Simulation summary

DFT-LDA run on Cd3ZnS4 in P3m1 finished: me* = 0.13 m0
r2SCAN+D3(BJ) run on SnZnO2 in P4mm finished: me* = 0.51 m0
DFT-LDA run on cubic sodium sulfide, (001)-plane biaxial strain: -1.6% finished: average volume per atom = 21.3 Å³ per atom [experiment: unstrained Na2S (Fm-3m): volume 23.39 Å³/atom (diffraction)]
BKS (force field) run on fluorite-type silica finished: energy difference ΔE with respect to the P212121 phase = 749.7 meV/atom
DFT (r2SCAN) run on Nb1 Re1 S4, two-dimensional (2D) nanosheet finished: ionization energy = 5.97 eV
DFT (PBEsol) run on w-boron nitride in P6₃mc, (10-10)-plane biaxial strain: -0.8% finished: strain-induced change in total energy = 2.643 meV/atom, average in-plane stress (σxx + σyy)/2 (tensile > 0) = -8.619 GPa
DFT (PBE) run on MgCu2-type SrAl₂ finished: average volume per atom = 23.8 Å³ per atom
PBE+D3 run on Ga4 S3 Se1 in P3m1, (0001)-plane biaxial strain: -1.6% finished: me* = 0.61 m0